Crystal; Symmetry; System; Method; Remark; Volume per atom [Å³ per atom]; experiment
IrMo; #221; -; DFT (PBE); -; 16; IrMo (Pmma): volume = 14.64 Å³/atom (diffraction)
CaF2-type NiSi2; -; -; optB88-vdW; -; 14; volume = 13.17 Å³/atom (diffraction)
Sn6PbSi3; Cm; -; r2SCAN meta-GGA; -; 31; -
Zr3SiO8; Pmmm; -; SevenNet-0 (machine-learned potential); -; 11; -
CdHgSe2; #160; biaxial ε∥ = -3%, (0001) plane; DFT-LDA; -; 27; -
GeLi4MgO4; #12; P = 5 GPa; DFT (PBEsol); -; 9; -
AgNO3; R3c; +1% uniaxial strain along [0001]; MACE-MPA-0+D3(BJ) (machine-learned potential); doubtful: it relaxed to a cell whose proportions differ from the given one's by over 8%; 13; unstrained AgNO3 (Pbca): volume = 12.97 Å³/atom (diffraction)
C2CoLu2Ru; #47; -; DFT (PBE); -; 15; -
C2Si3; #160; -; DFT (PBE); -; 12; -
K2CuBiBr6; Fm-3m; at 2 GPa; PET-MAD-S 1.6 (machine-learned potential); -; 31; -
Ge4HfN8Si; #12; -2.25% [001] uniaxial strain; DFT (PBEsol); -; 10; -
Li2NbO6Ta; #148; biaxial ε∥ = -4.5%, (0001) plane; DFT (PBEsol); -; 10; -
BaCd2Se3; #65; P = 2 GPa; MACE-MPA-0 (machine-learned potential); -; 31; -
MgMnOSe; #6; biaxial ε∥ = +2%, (010) plane; DFT (PBE); -; 16; -
Ge3HfSrZn6; #174; biaxial ε∥ = +1.6%, (0001) plane; DFT (PBEsol); -; 18; -
RuSi2; #225; -; r2SCAN meta-GGA; -; 15; -
AlCuS2; #38; -; DFT-LDA; -; 17; AlCuS2 (I-42d): volume = 18.38 Å³/atom (diffraction)
simple cubic Bi; -; -; PET-OMat-S (machine-learned potential); -; 35; Bi (R-3m): volume = 35.07 Å³/atom (78 K, diffraction)
Sn2GeSi; Cm; -0.8% uniaxial strain along [100]; PET-OMat-S (machine-learned potential); -; 29; -
GeO6Si2; #21; -2.25% [001] uniaxial strain; rigid-ion Morse (force field); -; 15; -
O3RuSr; #63; -; DFT (PBEsol); -; 12; O3RuSr (Pnma): volume = 12.08 Å³/atom (diffraction)
CdHg3I8; P-42m; -; PET-OMat-S+D3(BJ) (machine-learned potential); -; 40; -
GeO4Si; #65; biaxial ε∥ = +1%, (001) plane; DFT (PBEsol); -; 9; -
SSeSnZn; #160; -; DFT (PBEsol); -; 24; -